Simulation summary

[r²SCAN+D4] InAlO3 [R3c], +1% biaxial strain in the (0001) plane: computed band-gap energy = 2.78 eV
[DFT (PBE)] RuNiGeSi [P21/m], biaxial ε∥ = +1.5%, (010) plane: DOS within ~0.2 eV of EF = 0.378 states/eV per atom, strain-induced change in total energy = 5.644 meV atom⁻¹, direction-averaged in-plane stress σip (positive for tension) = 4.303 GPa
[DFT (r2SCAN)] beta-K2CO3 [C2/c]: shortest bond length from O to its first coordination sphere = 1.297 Å, largest O–ligand distance in the first coordination shell = 1.297 Å
[optB88-vdW] NaBi [P4/mmm]: DOS within ~0.2 eV of EF = 0.404 states/eV per atom, average electron speed at the Fermi level = 10.18 10⁵ m/s
[SevenNet-l3i5+D3(BJ) (machine-learned potential)] MoW3S8 [R3m], -2.25% equibiaxial strain in (0001), other strain components zero: strain-induced change in total energy = 17.04 meV atom⁻¹, direction-averaged in-plane stress σip (positive for tension) = -7.436 GPa
[DFT (LDA)] ZnHgSTe [Pmm2], +3% [100]/[001] shear strain: wavenumber of the lowest-lying optical phonon at the Brillouin zone centre (negative if imaginary) = 34.70 cm^-1
[DFT (LDA)] Pb2SnTiO6 [P4/mmm], under 3 GPa: volume per atom = 12.4 Å3/atom
[DFT (PBE)] AlGa2PAs2 [Imm2]: crystallographic density Dx = 4.236 g/cm³, avg. NN distance rNN = 2.423 Å, cell length a = 4.007 Å, unit-cell parameter b = 12.01 Å, lattice parameter c = 5.655 Å, mean Al-site bond distance (CN = 4) = 2.441 Å
[r²SCAN0] In3P2Sb [Imm2]: computed minimum direct band gap = 1.374 eV
[EAM (force field)] CoCu [Pm-3m]: volume per atom = 11.7 Å3/atom
[PBE+SOC] Sn5Si2C [P3m1]: DOS within ~0.2 eV of EF = 0.301 states/eV per atom
[SevenNet-l3i5 (machine-learned potential)] LaIrGe [I41md]: volume per atom = 23.2 Å3/atom
[DFT (PBE)] VSiC2 [P3m1]: enthalpy of formation = -0.03 eV atom⁻¹
[RPBE] HfTa3C4 [Pm-3m], biaxial ε∥ = +2%, (111) plane: DOS within ~0.2 eV of EF = 0.297 states/eV per atom, strain-induced change in total energy = 16.04 meV atom⁻¹, direction-averaged in-plane stress σip (positive for tension) = 10.87 GPa
[DFT (PBE)] MgCuO2 [Pmn21] (remark: doubtful): enthalpy of formation = -1.47 eV atom⁻¹
[HSE06@PBE] MgZn3O4 [Amm2], +2.25% uniaxial strain along [001]: computed minimum direct band gap = 2.948 eV [experiment: MgZn3O4 (alloy, P63mc): band gap = 3.83 eV (film, optical absorption)]